Calculations on RbMgScN2 [P-4m2] with r²SCAN yield a volume per atom of 20.1 Å3/atom.
With r²SCAN, we obtain for GaMnPt2 [Fm-3m, cubic] a volume per atom of 14.8 Å3/atom.
Experiment gives ZrO2 (Pca21) a volume of 11.28 Å³/atom (diffraction). Calculations on ZrO2 [Pca21] with PBEsol (remark: doubtful) yield a volume per atom of 11.1 Å3/atom.
When unstrained CuGaO2 (R-3m) is measured, the volume is 11.32 Å³/atom (diffraction). With SevenNet-l3i5 (machine-learned potential), we obtain for CuGaO2 [R3m] (+1.2% biaxial strain in the (10-10) plane) a volume per atom of 12.5 Å3/atom.
With PBEsol, we obtain for AsClMgZn [P3m1, trigonal] (at 4.5 GPa) a volume per atom of 21.4 Å3/atom.
With r2SCAN+D3(BJ), we obtain for Ga2S2Te [I41md] (+3.6% biaxial strain in the (001) plane) a volume per atom of 26.7 Å3/atom.
With rev-vdW-DF2, we obtain for Ge3Se2SnTe2 [Pm, monoclinic] a volume per atom of 26.9 Å3/atom.
Calculations on GeSi2Sn [R3m, rhombohedral] (+1.5% biaxial strain in the (10-10) plane) with PBE yield a volume per atom of 25.3 Å3/atom.